Simulation summary

Q: What does r2SCAN give for Sr2HfH8 (C2/m)?
A: The density of states within about 0.4 eV of the Fermi level is 0.090 states/eV per atom.

Task: estimate the HSE06 result for La3PtPd8 (R-3m).
Answer: energy of formation -0.92 eV per atom

Q: What does PET-OMat-S (machine-learned potential) give for Zn2P2O7 (P21/c)?
A: The bulk modulus is 71 GPa.

Q: What does rev-vdW-DF2 give for PtS2Cl6 (P-1) (at a pressure of 1 GPa)?
A: The volume is 23.4 Å³ per atom.

Q: What does HSE06 give for Co4Si (I4/m) (AFM, alternating (001) planes)?
A: The net moment is 0.00 μB per atom.

Q: What does LDA give for CoIrNi2Cu2 (C2/m)?
A: The density of states within about 0.2 eV of the Fermi level is 1.226 states/eV per atom, the spin polarisation near the Fermi level is -45.17 % and the largest spin moment on one atom is 1.600 μB.

Task: estimate the rev-vdW-DF2 result for OsO4 (I-42m).
Answer: mean electron mass 1.92 electron masses

Q: What does HSE06 give for MnSiN2 (P63/mmc) (remark: not the ground state)?
A: The lowest optical phonon at the zone centre (negative if imaginary) is 124.8 cm⁻¹.

Task: estimate the HSE06 result for MnGeO3 (Cmcm) (remark: not the ground state).
Answer: net moment 1.00 μB per atom

Task: estimate the SevenNet-l3i5 (machine-learned potential) result for BaLaFe4O7 (I-4).
Answer: lowest optical phonon at the zone centre (negative if imaginary) -75.27 cm⁻¹

Task: estimate the r2SCAN+rVV10 result for MnSe (P-3m1).
Answer: lattice constant a 4.216 Å, lattice constant c 6.307 Å, density 4.582 g/cm³, mean distance to the nearest neighbour 2.534 Å, shortest distance from Mn to its first shell of neighbours 2.534 Å and longest distance from Mn to its first shell of neighbours 3.051 Å
When MnSe (P-3m1) is measured, a = 4.3 Å (film, 1 layer, low-temperature STM). When MnSe (cubic, Fm-3m) is measured, the density is 5.59 g/cm³ (288 K).

Q: What does PET-OMat-S (machine-learned potential) give for VPd2Ge (I4/mmm) (remark: not the ground state)?
A: The energy of formation is -0.28 eV per atom.

Q: What does PBEsol give for Sr3SnSe (Pm-3m)?
A: The volume is 37.7 Å³ per atom.

Task: estimate the r2SCAN result for MgZnGa2Al2O8 (Imm2) ((001) in-plane biaxial strain of -0.5%).
Answer: volume 9.9 Å³ per atom

Q: What does LDA give for RuPtPdSi3 (P4mm)?
A: The density of states within about 0.2 eV of the Fermi level is 0.396 states/eV per atom.

Q: What does r2SCAN+rVV10 give for CO2 (Fm-3m) (remark: doubtful)?
A: The lattice constant a is 4.449 Å.

Task: estimate the LDA result for NpPt (Cmcm) ((001) in-plane biaxial strain of +3%).
Answer: density of states within about 0.2 eV of the Fermi level 4.108 states/eV per atom, mean Fermi velocity 0.949 10⁵ m/s, spin polarisation near the Fermi level 83.75 % and largest spin moment on one atom 3.394 μB

Q: What does PET-OMat-S (machine-learned potential) give for KNaCdSnS4 (I-4)?
A: The shear modulus (Hill average) is 7.98 GPa, the Young's modulus (Hill average) is 21.44 GPa, the elastic constant C11 is 56.45 GPa, the elastic constant C12 is 23.03 GPa, the elastic constant C13 is 20.50 GPa and the elastic constant C33 is 17.40 GPa.

Q: What does r2SCAN give for AuAgGa2 (Cmcm)?
A: The volume is 17.4 Å³ per atom.

Q: What does PBEsol give for Na2ZnSnS4 (I-42m)?
A: The mean electron mass is 0.24 electron masses.

Q: What does TPSS give for K2NiF4-type Ca2GeO4 (I4/mmm) (+1.5% uniaxial strain along [110], other dimensions held)?
A: The energy relative to the unstrained cell is 1.715 meV/atom and the uniaxial stress, positive in tension is 3.492 GPa.

Task: estimate the HSE06+D3 result for C3H4I2O2 (P21/c) (at a pressure of 0.5 GPa).
Answer: computed band gap 3.88 eV

Task: estimate the WC result for ReSSe (R3m) (remark: doubtful: it includes the strain energy of another functional's geometry).
Answer: energy of formation -0.25 eV per atom

Task: estimate the HSE06 result for Cu2Au6In (Immm).
Answer: computed band gap 0.00 eV

Task: estimate the revTPSS result for MgCoIrSn (F-43m) ((110) in-plane biaxial strain of -1.5%).
Answer: computed band gap 0.00 eV

Q: What does r2SCAN give for Zn2In2As2SeS (Pm) (+3.38% shear deformation between [100] and [010])?
A: The mean distance to the nearest neighbour is 2.479 Å, the shortest distance from Zn to its first shell of neighbours is 2.420 Å and the longest distance from Zn to its first shell of neighbours is 2.584 Å.

Task: estimate the PBEsol result for NiPt5Zn4 (P4/mmm).
Answer: bulk modulus 211 GPa

Q: What does rev-vdW-DF2 give for VSn2Pt2Se10 (P-3m1)?
A: The lattice constant a is 3.769 Å, the lattice constant c is 27.79 Å, the density is 7.132 g/cm³ and the mean distance to the nearest neighbour is 2.616 Å.

Q: What does GLLB-SC give for CaPb2Te3 (Immm) (with the lattice vectors of CaSn2Te3)?
A: The computed band gap is 1.96 eV.

Task: estimate the r2SCAN result for Sr2CaPBi (P4/mmm).
Answer: energy of formation -1.11 eV per atom

Task: estimate the r2SCAN result for MgZrO3 (R-3).
Answer: energy of formation -3.37 eV per atom

Task: estimate the PBEsol result for Al4N3P (R3m) (with the lattice vectors of Ga4N3P).
Answer: reflectance at 589 nm 15.06 %, refractive index at 589 nm 2.248, extinction coefficient at 589 nm 0.192, refractive index at 193 nm 2.112 and extinction coefficient at 193 nm 2.254